Simulation summary

| crystal | symmetry | system | method | remark | result | experiment |
|---|---|---|---|---|---|---|
| MgCu2-type ZrW2 | - | (110)-plane biaxial strain: -1% | DFT (PBEsol) | - | λ 0.218; 300 K electron mean free path 14.19 nm | - |
| zinc-blende CdS | F-43m | at 1 GPa | DFT (PBEsol) | - | theoretical min. direct gap 1.032 eV | CdS (zincblende, F-43m) at ambient pressure: band gap = 2.4 eV (300 K, direct) |
| antifluorite dilithium selenide | - | - | PET-OMAD-S (machine-learned potential) | - | GH 23.86 GPa; Hill-averaged Young's modulus 57.94 GPa; elastic constant C11 63.39 GPa; elastic constant C12 18.98 GPa; elastic constant C44 25.03 GPa; ν (Hill average) 0.214 | - |
| PtSnO2 | R-3m | - | PET-OMat-S (machine-learned potential) | - | B0 111 GPa | - |
| NaBiSe2 | R-3m, #166 | - | DFT (PBEsol) | - | volumetric mass density 6.129 g/cc; ⟨dNN⟩ 2.958 Å; unit-cell edge length a 4.168 Å; cell parameter along the c axis 21.06 Å; mean bond length between the Na site and its 6 nearest neighbours 3.021 Å | NaBiSe2 (NaCl type, disordered cations, Fm-3m): density = 6.4 g/cm³ (powder, pycnometer) |
| c-boron nitride | - | - | PET-OMAD-S (machine-learned potential) | - | atomic volume 5.9 Å3/atom | volume = 5.91 Å³/atom (diffraction) |
| TiMoC | R3m, #160 | - | DFT (PBE) | - | theoretical energy gap 0.00 eV | - |
| HfZrC | R3m, #160 | - | DFT (PBEsol) | - | formation enthalpy -0.70 eV/atom | - |
| titanium monocarbide | Fm-3m, #225 | using the ZrC cell parameters | r2SCAN meta-GGA | - | θD from the mean sound velocity 624.4 K | - |
| γ-titanium monoaluminide | P4/mmm, #123 | - | r2SCAN meta-GGA | doubtful: it includes the strain energy of another functional's geometry | formation enthalpy -0.45 eV/atom | formation enthalpy = -72.7 kJ/mol |
| AlBN2 | P-4m2, #115 | - | r2SCAN meta-GGA | - | atomic volume 8.1 Å3/atom | - |
| 2H-elemental silicon | - | - | DFT (PBEsol) | without LO-TO splitting | highest-frequency Γ mode without LO–TO splitting 503 cm⁻¹ | highest zone-centre phonon = 516 cm⁻¹ (4-layer polytype, powder, Raman at room temperature) |